Simulation summary

compound & symmetry & system & method & remark & volume [Å³/atom] & observed \\
\hline
monoclinic Ga3AlP3As & Cm & -3% [010] uniaxial strain & WC & - & 20.8 & - \\
Ca3WO6 & R-3 & at 4 GPa & SevenNet-l3i5 (machine-learned potential) & - & 13.9 & Ca3WO6 (P21/c) at ambient pressure: volume = 12.91 Å³/atom (diffraction) \\
monoclinic Sc2YAlN4 & C2/m & - & DFT (PBE) & - & 11.7 & - \\
MgZnO2 & P3m1 & -2% uniaxial strain along [0001] & DFT (PBE) & - & 12.3 & - \\
orthorhombic aluminum orthotantalate & Cmmm & - & DFT (r2SCAN) & - & 10.3 & AlTaO4 (C2/m): volume = 11.73 Å³/atom (diffraction) \\
zinc-blende boron monophosphide & - & - & DFT (PBEsol) & - & 11.6 & volume = 11.77 Å³/atom (diffraction) \\
rhombohedral ordered Sn0.25Ge0.75 & R3m & biaxial ε∥ = +2%, (11-20) plane & DFT (PBEsol) & - & 26.5 & - \\
cubic BaFI & F-43m & pressurized to 4 GPa & SevenNet-0+D3(BJ) (machine-learned potential) & - & 32.2 & BaFI (P4/nmm) at ambient pressure: volume = 28.74 Å³/atom (diffraction) \\
tetragonal BaCaMn2Bi4 & P4mm & - & SevenNet-l3i5 (machine-learned potential) & not the ground state & 30.0 & - \\
orthorhombic tridymite (silicon(IV) oxide) & C2221 & +4.5% [010] uniaxial strain & non-SCC DFTB (tight binding) & - & 14.2 & unstrained SiO2 (C2221): volume = 15.08 Å³/atom (diffraction) \\
cubic ordered Ge0.125Si0.875 & P-43m & +1% [111] uniaxial strain & MACE-MPA-0 (machine-learned potential) & - & 20.9 & - \\
rhombohedral Ca5HfMn4O15 & R-3m & - & PBE+U & - & 11.4 & - \\
monoclinic Ba2LaRuO6 & C2/m & pressurized to 5 GPa & MACE-MPA-0 (machine-learned potential) & - & 15.5 & Ba2LaRuO6 (P-1) at ambient pressure: volume = 15.59 Å³/atom (diffraction) \\
tetragonal Cs2Sn2Cl3Br3 & P-4m2 & - & DFT (PBE) & - & 38.4 & - \\
cubic barium metatitanate & - & - & WC & - & 12.5 & volume = 13.14 Å³/atom (298 K, diffraction) \\
trigonal Ga5AlN6 & P3m1 & - & PET-OMAD-S (machine-learned potential) & - & 11.2 & - \\
orthorhombic lead monoselenide & Cmcm & +2.4% [100] uniaxial strain & DFT-LDA & - & 26.8 & unstrained PbSe (Fm-3m): volume = 28.67 Å³/atom (298 K, diffraction) \\
In2GaTe2Se & Immm & - & PET-MAD-S 1.6 (machine-learned potential) & - & 27.1 & - \\
orthorhombic NbW6 & Fmmm & +0.5% [001] uniaxial strain & GFN1-xTB (tight binding) & - & 17.0 & - \\
TiGeSi & P2 & at 8 GPa & DFT (PBE) & - & 14.3 & - \\
HfLu & P-6m2 & - & MS2 & - & 24.1 & - \\
monoclinic ordered PdGe0.25Si0.75 & Pm & biaxial ε∥ = -1%, (010) plane & DFT (r2SCAN) & - & 15.0 & - \\
BiRuO3 & R3m & - & SevenNet-0 (machine-learned potential) & doubtful: it relaxed to a cell whose proportions differ from the given one's by over 8% & 13.8 & - \\
MoSiC2 & R3m & - & optB88-vdW & - & 11.8 & - \\